Simulation summary

ScHfIrPd (#216) was studied in DFT-LDA, where its D(E) averaged from about 0.2 eV below to about 0.2 eV above E_F equals 0.701 states/eV per atom and its mean Fermi speed equals 4.550 10⁵ m/s.

Au5Al (#123) was studied in r2SCAN meta-GGA, where its enthalpy of formation equals -0.14 eV/atom.

BiO2 (#15) (-2.4% uniaxial strain along [100], other dimensions held) was studied in PET-OMat-S (machine-learned potential) (remark: without LO-TO splitting), where its maximum zone-center phonon frequency (no LO-TO splitting) equals 647 cm^-1.

rocksalt TiC (+1.5% uniaxial strain along [001]) was studied in HSE03, where its calculated band gap E_g equals 0.00 eV.

Within v2-sregTM, Cu2Au2Ag (#15) (+1.5% biaxial strain in the (001) plane, other dimensions held) is found to have a D(E) averaged from about 0.2 eV below to about 0.2 eV above E_F of 0.283 states/eV per atom.

Within rVV10, Hf2SSe2Te (P3m1) is found to have an enthalpy of formation of -1.24 eV/atom.

Within r2SCAN meta-GGA, Sn2GePb5 (Pm) (+3% biaxial strain in the (001) plane) is found to have a lowest Γ-point phonon frequency excluding acoustic modes (imaginary reported as negative) of 16.81 cm^-1.

Within DFT (PBEsol), SrRu2GeAs (#107) (+3% biaxial strain in the (001) plane) is found to have a lowest Γ-point phonon frequency excluding acoustic modes (imaginary reported as negative) of 111.1 cm^-1.

Within HSE06 hybrid DFT, HgTe (P42/mnm) (+1.5% biaxial strain in the (001) plane) is found to have an energy difference ΔE with respect to the unstrained lattice of 2.733 meV atom⁻¹ and a mean in-plane stress (negative in compression) of 0.777 GPa.

SrMg2Bi2 (#139) (-2% biaxial strain in the (001) plane) was studied in r2SCAN meta-GGA, where its lowest Γ-point phonon frequency excluding acoustic modes (imaginary reported as negative) equals 57.37 cm^-1.

t-Se (+3% uniaxial strain along [0001]) was studied in r2SCAN+rVV10, where its V/N equals 26.5 Å3/atom. In the lab, unstrained Se (P3121) shows a volume of 26.10 Å³/atom (diffraction).

WTaMo4 (#65) was studied in DFT (PBEsol), where its enthalpy of formation equals -0.10 eV/atom.

Within r2SCAN+D3(BJ), PtSnTe3S (#156) is found to have a lowest Γ-point phonon frequency excluding acoustic modes (imaginary reported as negative) of 28.32 cm^-1.

Hf3S2Se3Te (#156) (-1.6% biaxial strain in the (0001) plane) was studied in r2SCAN+D3(BJ), where its V/N equals 24.5 Å3/atom.

Cu3Au-type VPt3 (-2% uniaxial strain along [111]) was studied in HSE06 hybrid DFT, where its calculated band gap E_g equals 0.00 eV.

Zn3Se2Te (#44) was studied in r2SCAN meta-GGA, where its ε(0) equals 10.0.

Within HSE06 hybrid DFT, Mg2La2Ag2Si3Ge (C2) is found to have an enthalpy of formation of -0.53 eV/atom.

Within r2SCAN+D3(BJ), ZrSSe (#156) (+3% biaxial strain in the (0001) plane) is found to have a strain perpendicular to the (0001) plane of -1.473 %.

TaMoNb4W6 (#139) was studied in HISS+SOC, where its calculated band gap E_g equals 0.00 eV.

TaNbAsP (#44) was studied in optPBE-vdW, where its V/N equals 17.0 Å3/atom.

Within G0W0+BSE, Rb2Li2ZnCdSe4 (#21) is found to have a n at 589 nm including e–h interaction of 2.385.

Hf3ZrBi2P2 (#156) was studied in SCAN+rVV10, where its V/N equals 20.9 Å3/atom.

Within r2SCAN meta-GGA, Ba4As2ClBr (#10) is found to have a density of 4.455 g/cm³, a nearest-neighbor distance averaged over all atoms of 3.299 angstrom, an a of 8.187 angstrom, a b-axis lattice constant of 4.767 angstrom, a unit-cell edge length c of 8.258 angstrom and a lattice angle β of the conventional cell of 109.6 deg.

Within DFT (PBEsol), MgCd4Hg3Se8 (#156) is found to have a V/N of 28.2 Å3/atom.